WTi2C3 [Cm] was studied in PET-MAD-S 1.6 (machine-learned potential), where its volume equals 10.5 Å³/atom.
InGa3AsSb3 [Cm, #8] was studied in PET-MAD-S 1.6 (machine-learned potential), where its volume equals 23.6 Å³/atom.
Ti2Pt2GeSi [P-4m2] (+1.2% biaxial strain in the (001) plane) was studied in SevenNet-l3i5 (machine-learned potential), where its volume equals 17.6 Å³/atom.
Within SG4, Mn2FeNi [Pmm2, #25] is found to have a volume of 10.2 Å³/atom.
FeCoNi4 [Pmm2] was studied in MEAM (force field), where its volume equals 11.2 Å³/atom.
Fr2Na3I2Br3 [C2/m, #12] was studied in hybrid DFT (HSE06), where its volume equals 40.3 Å³/atom.
Cu7Al [P-6m2] was studied in DFT (PBEsol), where its volume equals 11.6 Å³/atom.
LaYSn2 [Amm2, #38] was studied in optPBE-vdW, where its volume equals 30.3 Å³/atom.
InGa4P3As2 [R3m] was studied in SevenNet-0+D3(BJ) (machine-learned potential), where its volume equals 22.1 Å³/atom.
As measured, unstrained ZnPbF6 (R-3) has a volume of 13.86 Å³/atom (diffraction). Within PBE0+SOC, ZnPbF6 [R-3, #148] (uniaxial [1-100] strain of +2%) is found to have a volume of 15.3 Å³/atom.
In experiments on Na2O (Fm-3m), the volume is 14.25 Å³/atom (diffraction). Within PET-MAD-S 1.6+D3(BJ) (machine-learned potential), antifluorite Na2O is found to have a volume of 13.4 Å³/atom.
Within optB86b-vdW, TaPdGe [P63mc, #186] is found to have a volume of 16.0 Å³/atom.
Within hybrid DFT (HSE06), CoCuPt8 [Cmmm, #65] (remark: doubtful) is found to have a volume of 14.7 Å³/atom.
Within r2SCAN+D3(BJ)-ATM, BaMg2AgGa [I4mm, #107] is found to have a volume of 25.8 Å³/atom.
AlB3Sb3As [Pm, #6] was studied in r2SCAN+SOC, where its volume equals 19.5 Å³/atom.
Within rVV10, HfTa2S4Se2 [P-3m1] is found to have a volume of 21.8 Å³/atom.